Calculated properties

With r2SCAN meta-GGA, we obtain for CrHfSi [No. 62] a length of lattice vector a of 6.688 Å, a unit-cell parameter b of 3.430 Å, a c-axis lattice parameter of 7.836 Å, a theoretical density of 9.556 g/cc, a mean nearest-neighbour distance of 2.494 Å and a shortest interatomic distance d_min of 2.410 Å.
With r2SCAN meta-GGA, we obtain for Sc4C2Bi [No. 166] a length of lattice vector a of 3.393 Å and a c-axis lattice parameter of 39.15 Å.
Calculations on Al5Co6Ti [No. 65] with r2SCAN meta-GGA yield a length of lattice vector a of 4.018 Å, a unit-cell parameter b of 12.06 Å and a c-axis lattice parameter of 5.706 Å.
Calculations on chlorine incorporated on the iodine sublattice (ClI) in Rb3OI [No. 221] (1-in-7 replacement) with r2SCAN meta-GGA yield a length of lattice vector a of 5.555 Å, an average distance from the dopant site to its 12 nearest neighbors of 3.859 Å and a per-atom volume change ΔV/V0 of -1.117 %.
Calculations on Al3Co4Hf [No. 123] with r2SCAN meta-GGA yield a length of lattice vector a of 4.135 Å and a c-axis lattice parameter of 5.827 Å.
Calculations on lead incorporated on the yttrium sublattice (PbY) in Cu2ScYO2Se2 [No. 99] (1-in-4 replacement) with r2SCAN meta-GGA yield a length of lattice vector a of 3.806 Å, a c-axis lattice parameter of 8.843 Å, an average distance from the dopant site to its 4 nearest neighbors of 2.419 Å and a per-atom volume change ΔV/V0 of 2.759 %.
With r2SCAN meta-GGA, we obtain for scandium incorporated on the niobium sublattice (ScNb) in Al2Nb3C [No. 213] (1-in-12 replacement) a length of lattice vector a of 7.115 Å, an average distance from the dopant site to its 2 nearest neighbors of 2.261 Å and a per-atom volume change ΔV/V0 of 0.983 %.
With r2SCAN meta-GGA, we obtain for CuSc2Ge2 [No. 12] a length of lattice vector a of 10.05 Å, a unit-cell parameter b of 4.053 Å, a c-axis lattice parameter of 9.646 Å, a theoretical density of 5.708 g/cc, a mean nearest-neighbour distance of 2.558 Å and a β (conventional cell) of 117.8 deg.
Calculations on FeSrB [No. 129] with DFT (PBEsol) yield a length of lattice vector a of 3.693 Å, a c-axis lattice parameter of 8.661 Å, a theoretical density of 4.338 g/cc, a mean nearest-neighbour distance of 2.339 Å and a shortest interatomic distance d_min of 1.976 Å.
Calculations on a (11-20)-oriented slab of Ga2Ir2ScMg (≈9-Å-thick layer) with DFT (PBEsol) yield a length of lattice vector a of 5.655 Å, a unit-cell parameter b of 7.527 Å, a mean nearest-neighbour distance of 2.572 Å and a thickness t measured between outermost atomic centres of 7.125 Å.
With HSE06 hybrid DFT, we obtain for hexagonal perovskite NiBaO3 a length of lattice vector a of 5.645 Å, a c-axis lattice parameter of 4.775 Å, a theoretical density of 6.150 g/cc, a mean nearest-neighbour distance of 2.050 Å and a mean separation ⟨d⟩ between barium and its 12 closest neighbors of 2.922 Å. In the lab, NiBaO3 (P63/mmc) shows a = 5.629, c = 4.811 Å (2H-NiBaO3 type).
With r2SCAN meta-GGA, we obtain for Mn substituting for Mo in A15 Mo3Pt [Pm-3n] (1 in 24) a length of lattice vector a of 4.980 Å, an average distance from the dopant site to its 14 nearest neighbors of 2.883 Å and a per-atom volume change ΔV/V0 of -0.289 %.
With r2SCAN meta-GGA, we obtain for Zn2AuZr [No. 225] a length of lattice vector a of 6.406 Å, a theoretical density of 10.58 g/cc, a mean nearest-neighbour distance of 2.774 Å and a shortest interatomic distance d_min of 2.774 Å.
With r2SCAN meta-GGA, we obtain for tin incorporated on the tantalum sublattice (SnTa) (11-fold site) in tetragonal Ta5Si3 (10% Sn doping) a length of lattice vector a of 6.562 Å, a c-axis lattice parameter of 11.99 Å, an average distance from the dopant site to its 11 nearest neighbors of 2.926 Å and a per-atom volume change ΔV/V0 of 2.139 %.
With r2SCAN meta-GGA, we obtain for Pt2BaP3 [No. 14] a length of lattice vector a of 8.363 Å, a unit-cell parameter b of 5.797 Å, a c-axis lattice parameter of 11.70 Å and a β (conventional cell) of 106.8 deg. When Pt2BaP3 (P21/c) is measured, a = 8.352 Å (X-ray diffraction, on the paper's own axes).
With r2SCAN meta-GGA, we obtain for Zn2PdY3 [No. 123] a length of lattice vector a of 3.546 Å and a c-axis lattice parameter of 10.57 Å.